Ge(N2H6)F6·H2O (Pnma): calculated and measured properties

Volume. Calculations give 8.02 Å³/atom with r²SCAN+rVV10. Measurements give 8.47 Å³/atom (diffraction).